ε-InSe, two-dimensional crystal, number of layers: 1 by HSE06@PBE => CBM depth below vacuum 4.13 eV [experiment: InSe (layered, R3m): electron affinity 4.45 eV (few layers)]
tetragonal ZrO₂, (100) slab, slab thickness = 3.6 Å by revTPSS => CBM depth below vacuum 2.42 eV [experiment: ZrO2 (phase not stated): electron affinity 2.07 eV]
indium arsenide (InAs), (110) surface slab, around 11 angstroms thick, outermost arsenic swapped out for antimony by GGA-PBE => CBM depth below vacuum 3.90 eV
Ga₂Al₃P₂As₃ [#44], (100) slab, slab thickness = 8.0 Å by GGA-PBE => CBM depth below vacuum 4.12 eV
magnesium cadmium zinc telluride (MgCdZnTe₃) [#156], (112̄0) slab, slab thickness = 9.1 Å by PBE+D3 => CBM depth below vacuum 3.69 eV
MgZnCl4, sheet by GGA-PBE => CBM depth below vacuum 3.47 eV
scandium yttrium nitride (ScYN₂) [#123], (110) slab, slab thickness = 4.7 Å by GGA-PBE => CBM depth below vacuum 2.43 eV
hafnium titanium oxide (HfTiO₄) [#12], (100) slab, slab thickness = 5.1 Å by GGA-PBE => CBM depth below vacuum 3.34 eV
SnSiO₄ [#65], (010) slab, slab thickness = 12.9 Å by GGA-PBE => CBM depth below vacuum 5.71 eV
beta-Ge3N4 [P63/m], (0001) surface, 4.7 Å film by LDA => CBM depth below vacuum 6.13 eV
scheelite-type PbWO₄ [#88], (001) slab, slab thickness = 11.6 Å by HSE06@PBE (remark: doubtful: the step to a band edge, which was taken from another method's bands, may not hold here) => CBM depth below vacuum 3.62 eV
CuPt-ordered InAlP₂ [#160], (112̄0) slab, slab thickness = 4.0 Å by HSE => CBM depth below vacuum 3.40 eV
Ge4S3Se5 [C2], (100) surface, 10.2 Å film by HSE06@PBE => CBM depth below vacuum 4.09 eV
calcium cadmium fluoride (CaCdF₄) [#166], (112̄0) slab, slab thickness = 7.6 Å by PBE+D4 => CBM depth below vacuum 3.23 eV
cadmium mercury sulfide (CdHgS₂) [#156], (112̄0) slab, slab thickness = 6.3 Å by HSE06@PBE => CBM depth below vacuum 4.16 eV
TiO₂(B), (100) slab, slab thickness = 5.8 Å by PBEsol+U => CBM depth below vacuum 4.01 eV [experiment: TiO2 (rutile, P42/mnm): electron affinity 4 eV (single crystal, derived from Au barrier height, assuming effective mass 9 m0, Au Schottky barrier)]
hafnium zirconium oxide (HfZr₃O₈) [#71], (001) slab, slab thickness = 10.4 Å by LDA => CBM depth below vacuum 4.71 eV
Cd3Se2S [Cmc21], (010) surface, 11.0 Å film by r²SCAN => CBM depth below vacuum 4.38 eV
InGaAl2P4 [P3m1], (11-20) surface, 7.8 Å film by HSE06@PBE => CBM depth below vacuum 3.50 eV
Hf2ZrSe6, sheet by RPBE => CBM depth below vacuum 4.89 eV
zinc-blende ZnTe, (110) slab, slab thickness = 4.4 Å by HSE06@PBE => CBM depth below vacuum 2.81 eV [experiment: ZnTe (F-43m): electron affinity 3.5 eV (approximate value)]
molybdomenite (PbSeO₃), (001) slab, slab thickness = 19.2 Å by HSE06@PBE (remark: doubtful: the cells may differ in a second way, such as a distortion that only some of them made, so their differences needn't come from the stated change) => CBM depth below vacuum 2.33 eV
AlS, sheet by LDA => CBM depth below vacuum 4.23 eV
rock-salt MgS, (110) slab, slab thickness = 5.5 Å by GGA-PBEsol => CBM depth below vacuum 3.96 eV
yttrium scandium nitride (YSc₂N₃) [#71], (010) slab, slab thickness = 4.7 Å by HSE => CBM depth below vacuum 2.06 eV
indium nitride (InN), (112̄0) surface slab, around 7 angstroms thick, outermost indium swapped out for gallium by HSE06@PBE => CBM depth below vacuum 4.65 eV
tetragonal InTe [I4/mcm], (101) surface, 8.3 Å film by GGA-PBE => CBM depth below vacuum 3.93 eV
NaAuSe [P63/mmc], (11-20) surface, 4.4 Å film by GGA-PBEsol => CBM depth below vacuum 3.14 eV
ferroelectric NaNO₂, (100) slab, slab thickness = 5.3 Å by r²SCAN => CBM depth below vacuum 2.95 eV
wurtzite AlSb [#186], (112̄0) slab, slab thickness = 13.0 Å by LDA => CBM depth below vacuum 4.08 eV [experiment: AlSb (zincblende, F-43m): electron affinity 3.6 eV (300 K)]
barium lanthanum niobium oxide (Ba₂LaNbO₆) [#12], (010) slab, slab thickness = 6.1 Å by GGA-PBEsol => CBM depth below vacuum 2.28 eV
magnesium zinc oxide (MgZn₂O₃) [#71], (001) slab, slab thickness = 13.5 Å by GGA-PBE => CBM depth below vacuum 4.59 eV